Simulation summary

HSE predicts that Cd4GeI4 (I-4) has a calculated least direct gap of 1.91 eV.
HSE06+D3 gives BiSI (bismuth thioiodide) (P3m1) a calculated least direct gap of 2.53 eV, a density of 6.63 g/cm³ and an energy above competing phases of 62 meV/atom. Measurements on BiSI (Pnma) find a smallest direct gap of 1.63 eV (room-temperature photoluminescence peak) and a density of 6.87 g/cm³ (298 K, X-ray).
HSE gives Li2ZrF6 (dilithium hexafluorozirconate) (P4_2/mnm) a calculated least direct gap of 8.85 eV.
HSE gives LaHSe (P-6m2) a calculated least direct gap of 3.21 eV.